First-principles data

Formula, Symmetry, System, Method, Remark, Calculated VBM–CBM gap [eV], expt.
tetragonal ZrAgAl₂, P4/mmm, -, HISS, -, 0.00, -
trigonal Fe₂AlSi₂, P3̄m1, -, HISS, -, 0.00, -
trigonal GaAl₅NAs₅, P3m1, -, HSE06 hybrid DFT, -, 0.56, -
orthorhombic BeZnSeTe, Pmm2, "+3.6% uniaxial strain along [001], other dimensions held", DD-r2SCANH, "doubtful: the step to a band edge, which was taken from another method's bands, may not hold here", 2.56, -
cubic Ca₂PdAu, Fm3̄m, +1% biaxial strain in the (110) plane, DFT (PBEsol), -, 0.00, -
tetragonal Cs₂CaH₂F₂, I4/mmm, -, HSE06 hybrid DFT, -, 4.55, -
tetragonal Zr₂TiRh₃, P4/mmm, -, HSE06 hybrid DFT, -, 0.00, -
rhombohedral VCl₃, R3̄c, -, HSE06 hybrid DFT, doubtful, 1.89, "VCl3 (R-3): band gap = 2.08 eV (film, 1 layer, 4.3 K, scanning tunnelling spectroscopy)"
rhombohedral NiSnO₃, R3̄, -, LDA+U, -, 2.10, -
A15 Ta3Au, Pm-3n, -0.5% biaxial strain in the (001) plane, r2SCAN+SOC, -, 0.00, "unstrained Ta3Au (A15, Pm-3n): band gap = 0 eV (a metal, no gap)"
cubic GaY₂Ag, Fm3̄m, on the lattice of MgY2Ag, N12, -, 0.00, -
2H-WS2, P63/mmc, "+2.25% uniaxial strain along [11-20], other dimensions held", HSE06+D3(BJ), -, 1.41, "unstrained WS2 (2H, P63/mmc): band gap = 1.35 eV"
rutile GeO₂, -, -, DFT-LDA, -, 1.39, band gap = 4.68 eV (rutile)
tetragonal ZnP₂, -, -1.5% uniaxial strain along [001], HISS, -, 2.42, "unstrained ZnP2 (P41212): band gap = 2.22 eV (4.2 K, indirect absorption edge)"
PtPd2, Cmcm, -3% uniaxial strain along [001], r2SCAN-L, -, 0.00, -
tetragonal BaAu₂Si₂, I4/mmm, -, optPBE-vdW, -, 0.00, -
rhombohedral ordered Mg₀.₂₅Zn₀.₇₅S₀.₅Se₀.₅, R3m, -0.5% uniaxial strain along [0001], HSE06 hybrid DFT, -, 2.67, -
tetragonal Rh₃Al₅, P4mm, -, DFT (PBEsol), -, 0.00, -
rhombohedral Ba₂PtSe, R3̄m, -, HSE06 hybrid DFT, -, 2.09, -
HfTiN2, Pmma, -, HSE06 hybrid DFT, -, 0.00, -
rhombohedral ordered Ba₀.₅Ca₀.₅S, R3̄m, -0.8% biaxial strain in the (0001) plane, DD-r2SCANH, -, 3.78, -
tetragonal ordered Mg₀.₅Cd₀.₂₅Zn₀.₂₅Se, I4̄2m, -, DFT (PBEsol), -, 1.59, -
YFCl2, C2/c, -, DD-r2SCANH, -, 7.81, -
Hf3GeO8, P-43m, -, LDA (VWN), -, 4.24, -
monoclinic ordered Sc₀.₄In₀.₂Ga₀.₄N, C2/m, on the lattice of Sc2InAl2N5, DFT (PBEsol), -, 1.86, -
orthorhombic In₂BiSbS₆, Pmn2₁, -, DSH, -, 2.40, -
monoclinic SnSi₅P₆, Cm, -, HSE06 hybrid DFT, -, 0.82, -
monoclinic ScLu₂AlO₆, C2/m, -, HSE12s, -, 5.87, -
Be2ZnCdSe4, I-4, -, GW (G₀W₀@HSE06), -, 3.76, -
La2InGa3Al4, Amm2, -, HSE12s, -, 0.00, -
rhombohedral InGaZnO₄, R3m, -, GW (G₀W₀@r2SCAN), -, 3.16, "InGaZnO4 (R-3m): band gap = 3.27 eV (powder, optical gap)"
rhombohedral Mg₃TaRh₄, R3̄m, -, HSE06 hybrid DFT, -, 0.00, -